Computed values

tetragonal FeTiTaO6 in P4_2nm
functional: HSE06
calculated band gap: 3.5 eV

α-tricadmium diphosphide
functional: r2SCAN+rVV10
atomic volume: 23 A^3/atom
measured: Cd3P2 (Pn-3m): volume = 22.25 Å³/atom (diffraction)

monoclinic Li2Ni3AlO6 in C2
functional: r²SCAN
crystal density: 5.10 g/cc
energy relative to the most stable decomposition products: 8 meV/atom
energy of cohesion: 5.04 eV atom⁻¹

triclinic NpH3CPO5 in P-1
functional: r2SCAN+rVV10
shear modulus: 16 GPa
Young's modulus E: 41 GPa

monoclinic CdSb2Se4 in C2/m, gap: HSE06, wavelength: 589, thickness: 500
functional: r²SCAN
calculated Kane energy E_P of the lowest direct interband transition: 0.38 eV

tetragonal MnCo5Ga2 in P4/mmm
functional: r²SCAN
magnetization M: 1.3 μB/atom

CsCl-type ruthenium monosilicide
functional: r2SCAN+rVV10
atomic volume: 12 A^3/atom

tetragonal Gd10S19 in P4_2/n
functional: HSE06
calculated band gap: 1.2 eV

SrCu2GeSe4 in P3121, neutral Se vacancy, Se-rich
functional: r²SCAN
E_f: 1.9 eV

monoclinic Ca3Nb2O8 in C2/m
functional: HSE06
calculated minimum direct energy gap: 5.96 eV

tetragonal Nb5Se2 in I4/mmm, (001) face
functional: r2SCAN+D4
surface energy: 0.2 J/m2

Ba3Ga2N4 in Pnna
functional: HSE06
calculated minimum direct energy gap: 2.77 eV
calculated E_g (with SOC): 2.65 eV
crystal density: 6.19 g/cc
energy relative to the most stable decomposition products: -21 meV/atom
measured: density = 6.148 g/cm³ (orthorhombic, calculated from X-ray cell)

LiFeGe2O6 in C2/c
functional: r2SCAN+U
magnetization M: 0.0 μB/atom

melilite-type La2Be2GeO7
functional: r²SCAN
r2SCAN electronic dielectric constant: 3.66

Ta2W4Mo in R-3m
functional: r²SCAN
E_form: -0.1 eV atom⁻¹

Ca3PbSe4 in Pmmm
functional: G₀W₀@r2SCAN
calculated fundamental band gap from G₀W₀: 2.89 eV

orthorhombic CsLuCdSe3 in Cmcm
functional: r2SCAN+rVV10
bulk modulus B_0: 29 GPa

monoclinic Ba5Sb2O2 in Cc, (10-1) face
functional: r²SCAN
remark: perhaps lowered by a distortion
surface energy: 0.5 J/m2

rhombohedral CdGa4As4S in R3m
functional: optB86b-vdW
calculated band gap: 0.2 eV

monoclinic GeSbSe in C2/m
functional: r2SCAN+rVV10
bulk modulus B_0: 25 GPa

Sc6IrO12 in R-3, interstitial C
functional: r²SCAN
excess volume of the cell with one added C atom over the pristine cell: 11.5 Å^3
total magnetic moment of the cell with one extra C atom relative to the pristine cell: 0.00 μB

Ta5W3 in P4/mmm, (110) surface
functional: r²SCAN
surface energy: 2.9 J/m2

CdZnSi2As4 in I-4, carriers: holes
functional: PBEsol, with HSE06's band energies
percentage of hole resistivity due to acoustic phonon scattering (rounded to the nearest 5%): 10 %
HSE06 valence-band density-of-states mass: 0.46 m0

NdVO4 in I41/amd, (101) surface
functional: r²SCAN
surface energy: 1.1 J/m2

triclinic Cu2ZnSiTeS3 in P1, (011) face
functional: r2SCAN+rVV10
surface energy: 0.6 J/m2

Hf15TaO32 in P1
functional: r²SCAN
remark: the magnetic order is undecided
largest atomic magnetic moment: 0.34 μB
magnetization: 0.02 T
energy gain of the FM state over the most stable alternative spin configuration: -1 meV per magnetic atom

orthorhombic Si2Te in Cmcm
functional: r2SCAN+D4
elongation of the equilibrium crystal habit: 1.28
flatness of the minimum-surface-energy crystal shape: 4.35
Wulff area ratio A_{hkl}/A_total for the dominant form: 73 %
average surface energy γ_avg of the Wulff particle: 0.29 J/m2
formation energy of a 5-nanometer particle: 0.091 eV atom⁻¹
equilibrium crystal shape (ECS) sphericity Ψ: 0.61

orthorhombic Cd3Te2Se in Imm2
functional: r2SCAN+rVV10
calculated minimum direct energy gap: 0.99 eV

Cr2GaN MAX phase, (10-10) face
functional: r²SCAN
remark: on (10−10), next to Cr and Ga
dissociative chemisorption energy of H2 with fragments on neighbouring sites at the r²SCAN level: -0.30 eV

Gd2ZrO5 in Pnma
functional: r²SCAN
bulk modulus B_0: 157 GPa

tetragonal Ta5Mn3 in P4/mmm
functional: r²SCAN
atomic volume: 15 A^3/atom

monoclinic Ag2CdSiSe3S in Cm
functional: r2SCAN+rVV10
E_form: -0.4 eV atom⁻¹